| Compound | Space group | System | Method | Average volume per atom [Å³/atom] | experiment |
|---|---|---|---|---|---|
| tetragonal TaW7 | P4/mmm | +2% biaxial strain in the (100) plane | PET-MAD-S 1.6 (machine-learned potential) | 16.6 | - |
| cubic TaCo2 | Fd-3m | - | AM05 | 12.1 | volume = 12.59 Å³/atom (diffraction) |